Calculated properties

Crystal	Symmetry	System	Method	Remark	Result	measured
RbKTe₅	#8	-	r2SCAN	-	mh* (harmonic average over directions) 0.354 m_0; VRH shear modulus G 7.68 GPa; Young's modulus E in the Hill approximation 19.84 GPa; Poisson's ratio (Voigt–Reuss–Hill average) 0.292; polycrystalline longitudinal sound velocity 2.380 km s⁻¹	-
hcp copper	#194	+1.5% (0001) biaxial strain	ADP (force field)	without LO-TO splitting	highest optical phonon frequency at Γ 265 cm⁻¹	-
beryllium silicon nitride	#31	-	r2SCAN	-	computed band gap 4.58 eV	-
C16H11BrO	P21/c	-	PET-OMat-S+D3(BJ) (machine-learned potential)	-	cell volume per atom 10.2 A^3/atom	volume 10.64 Å³/atom (153 K, diffraction)